DFT results

## arsenic triselenide, 2D form
HSE06@PBE results
calculated E_g: 2.10 eV

## WTeS [C2/m]
HSE06@PBE results
calculated E_g: 1.10 eV

## GaAl2N3 [P3m1], (11-20) surface, 4.7 Å film
HSE06@PBE results
calculated E_g: 2.72 eV
experiment: GaAl2N3 (alloy, P63mc): band gap = 4.87 eV (film, optical transmittance and reflectance)

## Na₂ThF₆ [P-62m]
HSE results
calculated E_g: 9.05 eV

## CsCdIBr₂ [P4/mmm]
HSE results
calculated E_g: 1.29 eV

## PbCdSSe [R3m], (11-20) surface plane, t_film = 6.2 Å
HSE06@PBE results
calculated E_g: 2.74 eV

## TiPdSi₂ [P2₁/m], (010) surface plane, t_film = 7.1 Å
GGA-PBE results
calculated E_g: 0.00 eV

## ScIr₃, thin (111)-oriented layer, ~9 Å thick, outermost Sc replaced by Ti
r²SCAN results
calculated E_g: 0.00 eV

## lead selenide, thin (110)-oriented layer, ~9 Å thick, outermost Pb replaced by Sn
LAK results
calculated E_g: 1.20 eV

## L12 PdCu3 [Pm-3m], (111) surface, 6.4 Å film
LDA results
calculated E_g: 0.00 eV
experiment: bulk PdCu3 (Fm-3m): band gap = 0 eV (a metal, no gap)

## ScGa3Al2N6 [Cm]
GGA-PBEsol results
calculated E_g: 2.73 eV

## YVS₆ [Pm], 2D form, thickness 1 layer
LDA results
calculated E_g: 0.00 eV

## As2FeAlO6 [R3m]
PBEsol0 results
calculated E_g: 3.68 eV

## alpha-SnO [P4/nmm]
r2SCAN+D3(BJ) results
calculated E_g: 0.00 eV
experiment: band gap = 0.7 eV (indirect, approximate)

## ZrS2 [P21/c]
WC results
calculated E_g: 0.65 eV
experiment: ZrS2 (C6, P-3m1): band gap = 1.68 eV (indirect)

## PdNiSi₂ [P2₁/m], (010) surface plane, t_film = 8.5 Å
GGA-PBEsol results
calculated E_g: 0.00 eV